- CuSi (space group No. 194): OFR2 volume 16.6 Å³/atom
- NaInGeS4 (space group I-4): hybrid DFT (HSE06) volume 27.0 Å³/atom
- In$_6$IrO$_{12}$ (space group No. 148): MACE-MPA-0+D3(BJ) (machine-learned potential) volume 12.5 Å³/atom
- KNaNb2O6 (space group Amm2): MS0 volume 12.8 Å³/atom
- K$_2$H$_4$CoS$_2$O$_{10}$ (space group No. 2): DFT-PBEsol volume 11.5 Å³/atom
- sodium niobate (NaNbO$_3$) (space group No. 221), at 8 GPa: DFT (r2SCAN) volume 11.9 Å³/atom [expt.: NaNbO3 (Pm-3m) at ambient pressure: volume = 12.24 Å³/atom (diffraction)]
- ordered Mg$_{0.25}$Hg$_{0.75}$Te (space group No. 160): DFT (LDA) volume 33.4 Å³/atom
- PtZr$_3$Hf$_3$Sb$_2$ (space group No. 189): mBEEF volume 21.0 Å³/atom
- SnTiBa$_2$O$_6$ (space group No. 123), P4/mmm-type order, 33% pairs of dissimilar atoms: SCAN+rVV10 volume 13.3 Å³/atom
- Al$_6$N$_2$P$_3$As (space group No. 156), at 2 GPa: DFT-PBEsol volume 16.9 Å³/atom
- Li$_2$MgSiS$_4$ (space group No. 1): PET-MAD-S 1.6 (machine-learned potential) volume 20.9 Å³/atom
- TiHfGe$_2$O$_8$ (space group No. 82), (001) in-plane biaxial strain of -1.6%: DFT (r2SCAN) volume 9.7 Å³/atom
- RuCu3Al6 (space group P3m1): PET-OMat-S (machine-learned potential) volume 15.1 Å³/atom
- ordered Al$_{0.25}$Ga$_{0.75}$N (space group No. 38): hybrid DFT (HSE06) volume 11.6 Å³/atom
- PtCuSc$_3$ (space group No. 10): DFT (r2SCAN) volume 20.0 Å³/atom
- fergusonite LuNbO4 (space group C2/c): SevenNet-0 (machine-learned potential) volume 12.1 Å³/atom